* SnCdO2 (#122), using the CdZnO2 cell parameters: WC DOS near E_F (about ±0.2 eV) 0.275 states/eV per atom
* Si2CGe (#35), uniaxial [001] strain of +1%: MACE-MPA-0 (machine-learned potential) average volume per atom 15.3 Å^3/atom
* Ru2Co (#63), using the CoNi2 cell parameters: PBEsol DOS near E_F (about ±0.2 eV) 0.953 states/eV per atom, VRH shear modulus G 303.4 GPa, Young's modulus E in the Hill approximation 789.4 GPa, Poisson's ratio (Hill) 0.301, polycrystalline longitudinal sound velocity 8.753 km s⁻¹, v_t (polycrystal) 4.672 km s⁻¹
* AgLaSe (#129): PET-MAD-S 1.6 (machine-learned potential) (remark: without LO-TO splitting) ω_max(Γ) 185 cm-1
* CoPd4Sn5 (P4/mmm): MS-B86bl DOS near E_F (about ±0.2 eV) 0.521 states/eV per atom
* V2Li2Se3S (#156): TASK directionally averaged hole effective mass (harmonic mean) 1.229 m_0
* IrCoTa2Ge2 (#26), under biaxial strain of -1.2% in the (100) plane: r²SCAN cell parameter a 3.840 Å, b 7.189 Å, c lattice constant 6.305 Å, crystallographic density D_x 14.47 g/cm3, average nearest-neighbor distance ⟨d_NN⟩ 2.456 Å, shortest Ta–neighbor distance in the first coordination shell 2.600 Å
* C6H9N3Te2 (#4): HSE06+D3 average volume per atom 12.6 Å^3/atom
* ordered AlCl0.5Br2.5 (#6): rev-vdW-DF2 average volume per atom 32.3 Å^3/atom
* MnPt6Fe5 (#65): PBEsol average volume per atom 13.5 Å^3/atom
* SnFe2Sr3Se9 (#164): HSE06 DOS near E_F (about ±0.4 eV) 0.407 states/eV per atom, spin polarization ratio near the Fermi energy 23.25 %, largest local magnetic moment (spin contribution) 3.393 Bohr magnetons
* InCuAg2S4 (#121), under biaxial strain of +1.6% in the (001) plane: r²SCAN-L calculated VBM–CBM gap 0.00 eV
* RhIr3La2Ge4 (#115), at 5 gigapascals: vdW-DF-cx calculated VBM–CBM gap 0.00 eV
* La2GaAl2Sb (P-6m2): PET-MAD-S 1.6 (machine-learned potential) elastic stiffness coefficient c44 39.64 GPa, Poisson's ratio (Hill) 0.292, polycrystalline longitudinal sound velocity 4.417 km s⁻¹, v_t (polycrystal) 2.393 km s⁻¹, Debye temperature Θ_D from the average sound velocity 269.6 K
* AlSb (Cmcm): HSE06 (remark: doubtful: it includes the strain energy of another functional's geometry) ΔH_f -0.02 eV/atom [experiment: AlSb (F-43m): formation enthalpy -50.2 kJ/mol]
* GaCoVRu (#216): MACE-MPA-0 (machine-learned potential) polycrystalline longitudinal sound velocity 5.932 km s⁻¹, v_t (polycrystal) 2.982 km s⁻¹, Debye temperature Θ_D from the average sound velocity 425.2 K
* FePSe (P21/c), +1.5% uniaxial strain along [001]: PBEsol average volume per atom 14.3 Å^3/atom
* V2NbCu3 (P4/mmm): r²SCAN elastic stiffness coefficient c33 253.1 GPa, elastic stiffness coefficient c44 118.5 GPa, Poisson's ratio (Hill) 0.339, polycrystalline longitudinal sound velocity 5.732 km s⁻¹, v_t (polycrystal) 2.827 km s⁻¹, Debye temperature Θ_D from the average sound velocity 400.0 K
* Fe3Ta4 (#191): HSE06 DOS near E_F (about ±0.2 eV) 0.466 states/eV per atom, spin polarization ratio near the Fermi energy 29.36 %, largest local magnetic moment (spin contribution) 2.877 Bohr magnetons
* HfZrTaO6 (Cmcm): r²SCAN crystallographic density D_x 9.482 g/cm3, average nearest-neighbor distance ⟨d_NN⟩ 2.168 Å, cell parameter a 5.023 Å, b 15.12 Å, c lattice constant 5.042 Å
* Cu2NiCo3 (#99), under biaxial strain of +0.5% in the (001) plane: PBEsol magnetization M 0.89 Bohr magnetons per atom
* Fe2Ni5Mn (#139), under biaxial strain of -1% in the (001) plane: PBEsol DOS near E_F (about ±0.2 eV) 0.874 states/eV per atom, spin polarization ratio near the Fermi energy -11.31 %, largest local magnetic moment (spin contribution) 3.128 Bohr magnetons, energy relative to the unstrained structure 1.799 meV/atom, average in-plane stress (tensile positive) -2.669 GPa
* CoNi5 (P4/mmm), +1% biaxial strain in the (001) plane: MEAM (force field) energy relative to the unstrained structure 1.657 meV/atom, average in-plane stress (tensile positive) 2.402 GPa
* alpha-molybdenum diboride (#191), under biaxial strain of +1.5% in the (11-20) plane: optB88-vdW average volume per atom 9.1 Å^3/atom [experiment: unstrained MoB2 (P6/mmm): volume 8.27 Å³/atom (diffraction)]
* Y3CoC4 (C2/m), on the lattice of Ca3CoC4: r²SCAN Debye temperature Θ_D from the average sound velocity 345.3 K
* PbMg2Zn2SeTe4 (Cm): PET-OMat-S+D3(BJ) (machine-learned potential) (remark: without LO-TO splitting) ω_max(Γ) 303 cm-1
* Pd2Pt3Co2 (#12), FM ordering: TM magnetization M 0.79 Bohr magnetons per atom
* B7NP6 (#119), +3% equibiaxial strain in (001), other strain components zero: r²SCAN-L directionally averaged hole effective mass (harmonic mean) 0.322 m_0
* C3BrN (#11): rev-vdW-DF2 calculated direct gap E_g,dir 3.428 eV
* HfAc2N2S2 (#139): PBEsol (remark: doubtful) average electronic part of the relative permittivity 8.719, mean long-wavelength refractive index 2.953
* MoTa4Zr (#38), +3% equibiaxial strain in (010), other strain components zero: SCAN+rVV10 calculated VBM–CBM gap 0.00 eV
* Ti2Co3Cu (R-3m): PET-OMat-S (machine-learned potential) VRH shear modulus G 75.79 GPa, Young's modulus E in the Hill approximation 198.2 GPa, elastic stiffness coefficient c11 291.4 GPa, elastic stiffness coefficient c12 117.4 GPa, elastic stiffness coefficient c13 117.2 GPa, elastic stiffness coefficient c33 260.4 GPa